First-principles data

1. antiferrodistortive O3SrTi: MACE-MPA-0 (machine-learned potential) energy of formation -3.30 eV per atom [experimental value: O3SrTi (Pm-3m): formation enthalpy -398.9 kcal/mol]
2. AgSn2 (I4/mcm): HSE06 (remark: doubtful: it includes the strain energy of another functional's geometry) energy of formation 0.10 eV per atom
3. tetragonal AgTa2 (P4/nmm, no. 129): vdW-DF3-opt2 energy of formation 0.12 eV per atom
4. orthorhombic AgGaSr2 (Amm2, no. 38): LDA energy of formation -0.33 eV per atom
5. alpha-Bi2O5Se (Aem2, no. 39): LDA (remark: doubtful: it includes the strain energy of another functional's geometry) energy of formation -1.44 eV per atom [experimental value: formation enthalpy -902.5 kJ/mol, or -1.169 eV/atom (298.15 K, determinations scatter widely, none recommended, solution calorimetry)]
6. InHf2Ti (P4/mmm): PBEsol energy of formation -0.12 eV per atom
7. rhombohedral GeSbSi6 (R3, no. 146): PBEsol energy of formation 0.19 eV per atom
8. tetragonal AgClSrTe (P4/nmm, no. 129): LDA (remark: doubtful: it includes the strain energy of another functional's geometry) energy of formation -1.44 eV per atom
9. trigonal Se2TeZn3 (P3m1, no. 156): PBEsol energy of formation -0.56 eV per atom
10. orthorhombic KNa2RbSSe (Imm2, no. 44): optB88-vdW (remark: doubtful: it includes the strain energy of another functional's geometry) energy of formation -1.23 eV per atom
11. tetragonal AgAl2Zr (P4/mmm, no. 123): r2SCAN energy of formation -0.39 eV per atom
12. monoclinic AgCuV10 (C2/m, no. 12): LDA (remark: doubtful: it includes the strain energy of another functional's geometry) energy of formation 0.12 eV per atom
13. TiAl3 (P63/mmc): PET-OMat-S (machine-learned potential) energy of formation -0.33 eV per atom [experimental value: TiAl3 (I4/mmm): formation enthalpy -148 kJ/mol (at 298 K, by direct reaction calorimetry)]
14. orthorhombic B2LaRu2 (Fddd, no. 70): LDA energy of formation -0.49 eV per atom
15. CuAu-ordered InCuS2 (P-4m2): MS1 energy of formation -0.47 eV per atom [experimental value: InCuS2 (I-42d): formation enthalpy -222 kJ/mol (give or take 0.034, from 902 to 1,110 K, by Knudsen-cell mass spectrometry)]
16. rhombohedral As4Ga3In2Sb (R3m, no. 160): optB88-vdW energy of formation -0.19 eV per atom
17. Cu2AlTlSe4 (I-4): vdW-DF3-opt1 (remark: doubtful: it includes the strain energy of another functional's geometry) energy of formation -0.39 eV per atom
18. Y2S2Te (P-3m1): r2SCAN energy of formation -2.18 eV per atom
19. rhombohedral Se3Sn4Te (R-3m, no. 166): HSE06 energy of formation -0.36 eV per atom
20. monoclinic Ge2Lu2O7 (C2/m, no. 12): SevenNet-l3i5 (machine-learned potential) energy of formation -2.65 eV per atom
21. rhombohedral MgPb3SeTe3 (R3m, no. 160): r2SCAN energy of formation -0.56 eV per atom
22. tetragonal BaBrKSe (P4/mmm, no. 123): PBEsol energy of formation -1.91 eV per atom
23. rhombohedral S2SeTe2Zn5 (R3m, no. 160): MACE-MPA-0+D3(BJ) (machine-learned potential) energy of formation -0.58 eV per atom
24. orthorhombic C3Si (Pmma, no. 51): HSE06 energy of formation 0.44 eV per atom
25. tetragonal CrTi5 (P4/mmm, no. 123): LDA (remark: doubtful: it includes the strain energy of another functional's geometry) energy of formation 0.08 eV per atom
26. trigonal O6PbRu2 (P-31m, no. 162): SCAN (remark: doubtful: it includes the strain energy of another functional's geometry) energy of formation -1.14 eV per atom
27. tetragonal Cu3Fe (P4/mmm, no. 123): r2SCAN energy of formation 0.18 eV per atom
28. rhombohedral ScSe2Y (R-3m, no. 166): HSE06 (remark: doubtful: it includes the strain energy of another functional's geometry) energy of formation -1.85 eV per atom
29. trigonal AlAsGa2P2 (P-3m1, no. 164): HSE06 (remark: doubtful: it includes the strain energy of another functional's geometry) energy of formation -0.13 eV per atom
30. cubic BiRuTa (F-43m, no. 216): RPA@r2SCAN energy of formation -0.08 eV per atom
31. trigonal Al3CuTa4 (P3m1, no. 156): HSE06 energy of formation 0.02 eV per atom
32. tetragonal As6GaHf4Pb (I-42m, no. 121): rev-vdW-DF2 energy of formation -0.56 eV per atom